DFT results

Compound	Space group	Case	Functional	Remark	Result	measured
V8Ta	I4/mmm	ε_biax = +1.5% in the (001) plane	WC	-	density of states within about 0.2 eV of the Fermi level 1.635 states/eV per atom	-
CoPt	P-3m1	ε_biax = +0.5% in the (0001) plane	PBEsol	-	density of states within about 0.2 eV of the Fermi level 0.727 states/eV per atom; mean Fermi velocity 4.784 10⁵ m/s; spin polarisation near the Fermi level -45.33 %; largest spin moment on one atom 1.846 μB; orbital moment of the most magnetic element 0.082 μB; energy relative to the unstrained cell 1.062 meV/atom	CoPt (P4/mmm): ordered moment = 1.7 μB (for Co, on a powder)
AlB2-type magnesium diboride	P6/mmm	-	SCAN	-	density of states within about 0.2 eV of the Fermi level 0.220 states/eV per atom; mean Fermi velocity 8.630 10⁵ m/s	-
CuGe4Se3Te2	I4mm	at 4 GPa	LDA	-	density of states within about 0.2 eV of the Fermi level 0.384 states/eV per atom	-
CoCrRhSe4	Cm	on the lattice of CoTiRhSe4	r2SCAN	-	density of states within about 0.2 eV of the Fermi level 0.372 states/eV per atom; spin polarisation near the Fermi level 54.81 %; largest spin moment on one atom 3.152 μB	-
ScRhPtSn	I-4m2	-	LDA (VWN)	doubtful: the average over energy may be far from the value at the Fermi level itself, and can even change the other way	density of states within about 0.2 eV of the Fermi level 0.472 states/eV per atom	-
CaCu6Ga2	P4/mmm	-	BLYP	-	density of states within about 0.2 eV of the Fermi level 0.356 states/eV per atom	-
LaGaO	P4/nmm	-	HSE06	-	density of states within about 0.2 eV of the Fermi level 0.407 states/eV per atom	-
TaMo2B2	P4/mbm	ε_biax = +0.8% in the (001) plane	PBEsol	-	density of states within about 0.2 eV of the Fermi level 0.514 states/eV per atom; energy relative to the unstrained cell 2.888 meV/atom; mean in-plane stress, positive in tension 4.767 GPa	-
Ag5Al3	C2/m	-	HISS	-	density of states within about 0.2 eV of the Fermi level 0.198 states/eV per atom	-
Zr6CAs	R-3	-	r2SCAN	-	density of states within about 0.2 eV of the Fermi level 0.514 states/eV per atom; shear modulus (Hill average) 37.39 GPa; Young's modulus (Hill average) 100.7 GPa; elastic constant C11 169.8 GPa; elastic constant C12 77.60 GPa; elastic constant C13 73.90 GPa	-
HfMn2As2	I4/mmm	-	r2SCAN	-	density of states within about 0.2 eV of the Fermi level 0.742 states/eV per atom	-
Ag3Sn5	Pmmm	-	optB88-vdW	doubtful	density of states within about 0.2 eV of the Fermi level 0.335 states/eV per atom	-
LaCoPtSi2	P4/nmm	at the lattice parameters of LaIrPtSi2	BLYP	-	density of states within about 0.2 eV of the Fermi level 0.556 states/eV per atom; spin polarisation near the Fermi level 11.17 %; largest spin moment on one atom 0.513 μB	-
Nb2Ru3IrCo2	Pmm2	under 5 GPa pressure	r2SCAN	-	density of states within about 0.2 eV of the Fermi level 0.897 states/eV per atom	-
CuGaTe2	I4/mcm	-	r2SCAN	-	density of states within about 0.2 eV of the Fermi level 0.187 states/eV per atom	-
VTi2S2Se4	P3m1	at the lattice parameters of TaTi2S2Se4	HSE06+D3(BJ)	-	density of states within about 0.2 eV of the Fermi level 0.068 states/eV per atom; spin polarisation near the Fermi level 39.97 %; largest spin moment on one atom 1.320 μB	-
RhCu3	I4/mmm	under +1.2% shear between [100] and [001]	r2SCAN	-	density of states within about 0.2 eV of the Fermi level 0.590 states/eV per atom; mean Fermi velocity 2.271 10⁵ m/s; energy relative to the unstrained cell 0.543 meV/atom; shear stress 1.168 GPa	-
Sn3Si	I-42d	-	r2SCAN	doubtful: the k-mesh, or the interpolation on it, may be too coarse	density of states within about 0.2 eV of the Fermi level 0.477 states/eV per atom	-
SnSi4C	Imm2	-3.6% biaxial (001) strain at constant perpendicular cell length	r2SCAN	-	density of states within about 0.2 eV of the Fermi level 0.190 states/eV per atom; energy relative to the unstrained cell 36.97 meV/atom; mean in-plane stress, positive in tension -9.215 GPa	-
tantalum trisulfide (TaS3)	Cmcm	-	rVV10	-	density of states within about 0.2 eV of the Fermi level 0.238 states/eV per atom	-
Pd2NiGe4	R-3m	-	HSEsol	-	density of states within about 0.2 eV of the Fermi level 0.303 states/eV per atom	-
Y3NiAg2	P4/mmm	-	r2SCAN+SOC	-	density of states within about 0.2 eV of the Fermi level 0.733 states/eV per atom	-
Mn5Ru	Amm2	-	PBEsol	-	density of states within about 0.2 eV of the Fermi level 1.242 states/eV per atom	-